Computed values

Be₂CdZnTe₄ [I-4] | PET-OMAD-S (machine-learned potential) | arithmetic mean of the Voigt and Reuss shear moduli 25.10 GPa | VRH-averaged elastic modulus E 64.60 GPa | second-order elastic constant C11 75.37 GPa | second-order elastic constant C12 39.77 GPa | second-order elastic constant C13 39.43 GPa | second-order elastic constant C33 67.54 GPa
HfTaNb2N4 [P4mm] | PET-OMat-S (machine-learned potential) | arithmetic mean of the Voigt and Reuss shear moduli 107.9 GPa | VRH-averaged elastic modulus E 287.8 GPa | second-order elastic constant C11 471.7 GPa | second-order elastic constant C12 283.9 GPa | second-order elastic constant C13 160.0 GPa | second-order elastic constant C33 455.7 GPa
CsMgAuTe₂ [Cmme] | PET-OMat-S (machine-learned potential) | arithmetic mean of the Voigt and Reuss shear moduli 5.91 GPa | VRH-averaged elastic modulus E 15.50 GPa | ν_VRH 0.310 | aggregate compressional wave velocity VP 1.999 km s⁻¹ | shear sound speed (polycrystalline) 1.048 km s⁻¹ | Debye temperature (elastic) 104.2 K
CaSWO₆ [P3] | r2SCAN meta-GGA | arithmetic mean of the Voigt and Reuss shear moduli 27.33 GPa | VRH-averaged elastic modulus E 71.05 GPa | second-order elastic constant C11 114.0 GPa | second-order elastic constant C12 57.09 GPa | second-order elastic constant C13 39.80 GPa
YScSi₂O₇ [C2] | DFT (PBEsol) | arithmetic mean of the Voigt and Reuss shear moduli 63.95 GPa | VRH-averaged elastic modulus E 168.1 GPa | frequency of the highest optical mode at Γ in the computed cell 1053 cm-1 | formation energy referenced to the C2/m phases of Y₂Si₂O₇ and Sc₂Si₂O₇ -0.378 meV atom⁻¹ | ν_VRH 0.314 | aggregate compressional wave velocity VP 7.922 km s⁻¹
Ag₂CuSbS₄ [I-4] | DFT (PBEsol) | arithmetic mean of the Voigt and Reuss shear moduli 17.41 GPa | VRH-averaged elastic modulus E 48.14 GPa | second-order elastic constant C11 83.30 GPa | second-order elastic constant C12 63.23 GPa | second-order elastic constant C13 60.37 GPa | second-order elastic constant C33 78.64 GPa
CsOsF₆ (cesium hexafluoroosmate(V)) [R-3m] | DFT (PBEsol) | arithmetic mean of the Voigt and Reuss shear moduli 5.53 GPa | VRH-averaged elastic modulus E 14.50 GPa | second-order elastic constant C11 24.25 GPa | second-order elastic constant C12 9.87 GPa | second-order elastic constant C13 5.58 GPa | second-order elastic constant C33 24.68 GPa
Pt₂P₃N [P2₁] | MACE-MPA-0 (machine-learned potential) | arithmetic mean of the Voigt and Reuss shear moduli 62.02 GPa | VRH-averaged elastic modulus E 162.6 GPa | frequency of the highest optical mode at Γ in the computed cell 570.7 cm-1 | formation energy referenced to the Pa-3 phases of PtN₂ and PtP₂ 102.2 meV atom⁻¹ | ν_VRH 0.311 | aggregate compressional wave velocity VP 4.881 km s⁻¹
AgZn₂InSe₄ [I-42m] | SevenNet-0 (machine-learned potential) | arithmetic mean of the Voigt and Reuss shear moduli 14.06 GPa | VRH-averaged elastic modulus E 38.42 GPa | second-order elastic constant C11 59.98 GPa | second-order elastic constant C12 42.11 GPa | second-order elastic constant C13 41.92 GPa | second-order elastic constant C33 60.40 GPa
KLi₂P [Pmmn] | PET-OMAD-S+D3(BJ) (machine-learned potential) | arithmetic mean of the Voigt and Reuss shear moduli 16.59 GPa | VRH-averaged elastic modulus E 40.95 GPa | ν_VRH 0.234 | aggregate compressional wave velocity VP 5.189 km s⁻¹ | shear sound speed (polycrystalline) 3.058 km s⁻¹ | Debye temperature (elastic) 373.9 K
Zn₂P₂Se₅S [P1] | rVV10 | arithmetic mean of the Voigt and Reuss shear moduli 14.88 GPa | VRH-averaged elastic modulus E 38.70 GPa | frequency of the highest optical mode at Γ in the computed cell 501.2 cm-1 | formation energy referenced to the R-3 phases of ZnPS₃ and ZnPSe₃ 2.523 meV atom⁻¹ | ν_VRH 0.300
Rb₂TaSBr₅ [I4mm] | PET-OMat-S+D3(BJ) (machine-learned potential) | arithmetic mean of the Voigt and Reuss shear moduli 7.54 GPa | VRH-averaged elastic modulus E 19.33 GPa | second-order elastic constant C11 30.69 GPa | second-order elastic constant C12 5.48 GPa | second-order elastic constant C13 10.21 GPa | second-order elastic constant C33 20.24 GPa
ZrTaNb₂N₄ [P4mm] | PET-OMat-S (machine-learned potential) | arithmetic mean of the Voigt and Reuss shear moduli 103.8 GPa | VRH-averaged elastic modulus E 277.3 GPa | second-order elastic constant C11 459.2 GPa | second-order elastic constant C12 281.4 GPa | second-order elastic constant C13 152.1 GPa | second-order elastic constant C33 458.5 GPa
TaMoW₆ [P4/mmm] | MACE-MPA-0 (machine-learned potential) | arithmetic mean of the Voigt and Reuss shear moduli 137.6 GPa | VRH-averaged elastic modulus E 364.8 GPa | second-order elastic constant C11 523.2 GPa | second-order elastic constant C12 288.2 GPa | second-order elastic constant C13 238.1 GPa | second-order elastic constant C33 574.0 GPa
Al₂InB₂As₅ [Cm] | DFT (PBEsol) | arithmetic mean of the Voigt and Reuss shear moduli 50.93 GPa | VRH-averaged elastic modulus E 127.3 GPa | frequency of the highest optical mode at Γ in the computed cell 600.6 cm-1 | formation energy referenced to the Imm2 phases of Al₃B₂As₅ and In₃B₂As₅ 5.239 meV atom⁻¹ | ν_VRH 0.250 | empirically estimated Vickers hardness 7.691 GPa
W₂IrCu [I4/mmm] | MACE-MPA-0 (machine-learned potential) | arithmetic mean of the Voigt and Reuss shear moduli 107.8 GPa | VRH-averaged elastic modulus E 291.6 GPa | second-order elastic constant C11 403.6 GPa | second-order elastic constant C12 301.7 GPa | second-order elastic constant C13 267.5 GPa | second-order elastic constant C33 499.9 GPa
CrGeN₂ [P6₃/mmc] | PET-OMat-S (machine-learned potential) | arithmetic mean of the Voigt and Reuss shear moduli 125.7 GPa | VRH-averaged elastic modulus E 305.1 GPa | second-order elastic constant C11 319.0 GPa | second-order elastic constant C12 103.5 GPa | second-order elastic constant C13 76.49 GPa | second-order elastic constant C33 462.1 GPa
Rh₃PtGa₂ [P2/m] | MACE-MPA-0 (machine-learned potential) | arithmetic mean of the Voigt and Reuss shear moduli 72.74 GPa | VRH-averaged elastic modulus E 195.3 GPa | ν_VRH 0.342 | aggregate compressional wave velocity VP 4.945 km s⁻¹ | shear sound speed (polycrystalline) 2.421 km s⁻¹ | Debye temperature (elastic) 333.2 K
In₂AsPSe₈ [P1] | PET-MAD-S 1.6+D3(BJ) (machine-learned potential) | arithmetic mean of the Voigt and Reuss shear moduli 6.94 GPa | VRH-averaged elastic modulus E 18.36 GPa | ν_VRH 0.322
Mo3SSe5 [P3m1] | r2SCAN+rVV10 | arithmetic mean of the Voigt and Reuss shear moduli 30.34 GPa | VRH-averaged elastic modulus E 74.63 GPa | second-order elastic constant C11 165.2 GPa | second-order elastic constant C12 5.50 GPa | second-order elastic constant C13 25.78 GPa | second-order elastic constant C33 41.27 GPa
Al₄Se₃S₃ [Cm] | rVV10 | arithmetic mean of the Voigt and Reuss shear moduli 21.64 GPa | VRH-averaged elastic modulus E 55.28 GPa | frequency of the highest optical mode at Γ in the computed cell 480.9 cm-1 | formation energy referenced to the P3m1 phases of Al₂Se₃ and Al₂S₃ 12.78 meV atom⁻¹ | ν_VRH 0.277
In4AlP4Sb [Imm2] | DFT (PBEsol) | arithmetic mean of the Voigt and Reuss shear moduli 30.05 GPa | VRH-averaged elastic modulus E 77.96 GPa | ν_VRH 0.297 | empirically estimated Vickers hardness 4.538 GPa | aggregate compressional wave velocity VP 4.709 km s⁻¹
Lu₂MnCo₂ [Immm] | r2SCAN meta-GGA (remark: doubtful) | arithmetic mean of the Voigt and Reuss shear moduli 32.30 GPa | VRH-averaged elastic modulus E 86.67 GPa | ν_VRH 0.342 | aggregate compressional wave velocity VP 3.668 km s⁻¹ | shear sound speed (polycrystalline) 1.799 km s⁻¹ | Debye temperature (elastic) 232.2 K
MoTaW₄ [Cmmm] | PET-OMAD-S (machine-learned potential) | arithmetic mean of the Voigt and Reuss shear moduli 103.4 GPa | VRH-averaged elastic modulus E 274.9 GPa | ν_VRH 0.330 | aggregate compressional wave velocity VP 4.807 km s⁻¹ | shear sound speed (polycrystalline) 2.424 km s⁻¹ | Debye temperature (elastic) 321.6 K
NiAl (nickel monoaluminide) [C2/m] | PET-OMAD-S (machine-learned potential) | arithmetic mean of the Voigt and Reuss shear moduli 70.47 GPa | VRH-averaged elastic modulus E 183.2 GPa | total energy with respect to the CsCl structure type 67.04 meV atom⁻¹ | ν_VRH 0.300 | aggregate compressional wave velocity VP 6.441 km s⁻¹ | shear sound speed (polycrystalline) 3.442 km s⁻¹ [measured: NiAl (Pm-3m): shear modulus 70 GPa (single crystal, aggregate average of measured single-crystal constants); NiAl (B2, Pm-3m): Young's modulus 206 GPa; NiAl (Pm-3m): Poisson's ratio 0.307]
SrY₂O₄ (strontium yttrium oxide) [Cmcm] | PET-OMAD-S+D3(BJ) (machine-learned potential) | arithmetic mean of the Voigt and Reuss shear moduli 63.84 GPa | VRH-averaged elastic modulus E 164.4 GPa | ν_VRH 0.288 | aggregate compressional wave velocity VP 6.251 km s⁻¹ | shear sound speed (polycrystalline) 3.411 km s⁻¹ | Debye temperature (elastic) 467.2 K [measured: SrY2O4 (CaFe2O4 type, orthorhombic, Pnma): Young's modulus 162 GPa (ceramic, 298 K, about 99% dense, ultrasonic pulse-echo); SrY2O4 (Pnma): shear modulus 64 GPa (polycrystal, 99% dense, ultrasonic pulse-echo), longitudinal speed of sound 6.175 km/s (polycrystal, 99% dense, ultrasonic pulse-echo), transverse speed of sound 3.479 km/s (polycrystal, 99% dense, ultrasonic pulse-echo), Debye temperature 471 K (ceramic, from elastic constants, ultrasonic pulse-echo)]
Nb₂Ni₃Pt [C2] | PET-OMat-S (machine-learned potential) | arithmetic mean of the Voigt and Reuss shear moduli 77.61 GPa | VRH-averaged elastic modulus E 206.6 GPa | frequency of the highest optical mode at Γ in the computed cell 261.7 cm-1 | formation energy referenced to the Immm phases of NbPt₂ and NbNi₂ -5.462 meV atom⁻¹ | ν_VRH 0.331 | aggregate compressional wave velocity VP 5.277 km s⁻¹
Y₂InBiO₇ [Ama2] | SevenNet-0 (machine-learned potential) | arithmetic mean of the Voigt and Reuss shear moduli 58.19 GPa | VRH-averaged elastic modulus E 153.8 GPa | frequency of the highest optical mode at Γ in the computed cell 685.0 cm-1 | ν_VRH 0.321 | aggregate compressional wave velocity VP 5.777 km s⁻¹ | shear sound speed (polycrystalline) 2.966 km s⁻¹
AlInSbBi [Pmm2] | vdW-DF2 | arithmetic mean of the Voigt and Reuss shear moduli 16.02 GPa | VRH-averaged elastic modulus E 40.73 GPa | ν_VRH 0.271 | aggregate compressional wave velocity VP 3.138 km s⁻¹ | shear sound speed (polycrystalline) 1.759 km s⁻¹ | Debye temperature (elastic) 173.5 K
CuAl₄GaO₈ [R3m] | HSE06 hybrid DFT | arithmetic mean of the Voigt and Reuss shear moduli 93.08 GPa | VRH-averaged elastic modulus E 242.8 GPa | frequency of the highest optical mode at Γ in the computed cell 806.8 cm-1 | ν_VRH 0.304 | aggregate compressional wave velocity VP 8.439 km s⁻¹ | shear sound speed (polycrystalline) 4.476 km s⁻¹
LiHfRhSi [F-43m] | PET-OMAD-S (machine-learned potential) | arithmetic mean of the Voigt and Reuss shear moduli 61.91 GPa | VRH-averaged elastic modulus E 163.6 GPa | second-order elastic constant C11 199.7 GPa | second-order elastic constant C12 129.3 GPa | second-order elastic constant C44 90.35 GPa | ν_VRH 0.322
Sr₂Zn [I4/mcm] | PET-MAD-S 1.6 (machine-learned potential) | arithmetic mean of the Voigt and Reuss shear moduli 8.21 GPa | VRH-averaged elastic modulus E 20.58 GPa | second-order elastic constant C11 25.86 GPa | second-order elastic constant C12 9.53 GPa | second-order elastic constant C13 5.83 GPa | second-order elastic constant C33 31.12 GPa